First-principles data

At the HISS level, A15 Nb3Au (+1% (110) biaxial strain) shows a calculated band gap of 0.0 eV. Experiment gives unstrained Nb3Au (A15, Pm-3n) a band gap of 0 eV (a metal, no gap).
At the DFT-PBEsol level, tetragonal perovskite PbTiO3 (remark: doubtful: it relaxed to a cell whose proportions differ from the given one's by over 8%) shows a V/N of 13 A^3/atom. In the lab, it shows a volume of 12.66 Å³/atom (90 K, diffraction).
At the DFT-r2SCAN level, CaZn4 [I4/mmm, no. 139] (fixed CaAl4 cell) shows an electrical resistivity at 300 K of 20 μΩ cm.
According to DFT-PBEsol, ZnAl2SeTe3 [P1, no. 1] has a bulk modulus B of 36 GPa.
According to DFT-r2SCAN, CaZnGa2Al [I-4m2] has a DOS within ~0.2 eV of EF of 0.190 states/eV per atom.
At the DFT-r2SCAN level, Mg2Zn5O7 [R3m] shows a lowest zone-centre optic mode frequency (negative when imaginary) of 46.70 cm⁻¹, a Tr(κL)/3 at 300 K of 31.11 W m⁻¹ K⁻¹, a lattice contribution to the thermal conductivity normal to the c axis at 300 K of 35.19 W m⁻¹ K⁻¹, a κph ∥ c at 300 K of 22.96 W m⁻¹ K⁻¹ and a lattice thermal conductivity (κxx + κyy + κzz)/3 at 300 K with one isotope per element of 33.77 W m⁻¹ K⁻¹.
At the B3PW91 level, Sb2SnSe5 [P1, no. 1] shows a calculated smallest direct gap of 2.262 eV.
At the DFT-r2SCAN level, KNaZn2Sb2 [P-3m1] shows a density ρ of 4.254 g/cm3, a mean NN distance of 2.905 Å, an a of 4.500 Å, a lattice parameter c of 9.713 Å and a mean bond length between the Sb site and its 3 nearest neighbours of 2.603 Å.
At the WC level, LiAg2Si [Fm-3m, no. 225] shows a formation energy from the elements of -0.2 eV/atom.
At the DFT-PBEsol level, Co2HfSi2 [I4/mmm, no. 139] (-2% (110) biaxial strain) shows a V/N of 13 A^3/atom.
According to SevenNet-0 (machine-learned potential), Ti3W2Ru [P4/mmm, no. 123] has a c44 of 38.47 GPa, an isotropic Poisson ratio (VRH) of 0.406, a polycrystalline longitudinal sound velocity of 4.997 km/s, a S-wave velocity of the polycrystalline material of 1.985 km/s and an elastic Debye temperature θD of 268.9 K.
At the DFT-PBEsol level, Sr2Cu2MgO2Se2 [I4/mmm, no. 139] shows a V/N of 16 A^3/atom.